crystal, symmetry, case, theory, V/N [A^3/atom], measured
AgAl3, Cmmm, -, PBE, 17, -
Ag2AuIn, P-3m1, -, AM05, 18, -
AsFeNb, F-43m, -, PET-OMAD-S (machine-learned potential), 15, -
Nb (columbium), -, external pressure of 4 GPa, r2SCAN, 18, Nb (Im-3m) at ambient pressure: volume 17.98 Å³/atom (diffraction)
rock salt titanium(IV) carbide, Fm-3m, -, MACE-MPA-0 (machine-learned potential), 10, volume 10.13 Å³/atom (diffraction)
zinc-blende ZnS, F-43m, +0.75% uniaxial strain along [111], PBE+D3, 20, unstrained ZnS (F-43m): volume 20.51 Å³/atom (diffraction)
pyrite-type gold diantimonide, -, external pressure of 8 GPa, r2SCAN, 23, AuSb2 (Pa-3) at ambient pressure: volume 24.60 Å³/atom (diffraction)
Cu3Pt, Pm-3m, external pressure of 3 GPa, PET-OMAD-S (machine-learned potential), 12, -